| Formula | Space group | System | observed | Functional | Remark | Maximum zone-center phonon frequency (no LO-TO splitting) [cm^-1] |
|---|---|---|---|---|---|---|
| K2Li4LaAcAs4 | C2/m | +1% (001) biaxial strain | - | r2SCAN meta-GGA | without LO-TO splitting | 382 |
| Hf4S5Te3 | Pm | -0.8% strain applied along the [100] axis | - | r²SCAN+D3(BJ) | without LO-TO splitting | 318 |
| Co2Ge2Si | P-3m1 | - | - | MACE-MPA-0 (machine-learned potential) | without LO-TO splitting | 311 |
| Al2PAs | Pmc2_1 | - | - | DFT (PBEsol) | without LO-TO splitting | 421 |
| VRu3B | Pm-3m | - | - | DFT (PBEsol) | without LO-TO splitting | 736 |
| Cs2PtCl2Br2 | Pmm2 | -1% (001) biaxial strain | - | PET-OMAD-S (machine-learned potential) | without LO-TO splitting | 314 |
| VPd2Ni | P4/mmm | - | - | r2SCAN meta-GGA | without LO-TO splitting | 264 |
| Föppl-structure LiO | - | - | highest zone-centre phonon = 790 cm⁻¹ (powder, Raman) | DFT-LDA | without LO-TO splitting | 848 |
| V2W | I4/mmm | using the Ta2W cell parameters | - | MACE-MPA-0 (machine-learned potential) | without LO-TO splitting | 153 |
| WC-type WN | - | [0001], [1-100] shear strain component = +2.25% | - | r2SCAN meta-GGA | without LO-TO splitting | 505 |
| Ge2Si3C3 | Pm | - | - | DFT (PBEsol) | without LO-TO splitting | 917 |
| ScTaO4 | Cmmm | - | - | r2SCAN meta-GGA | without LO-TO splitting | 826 |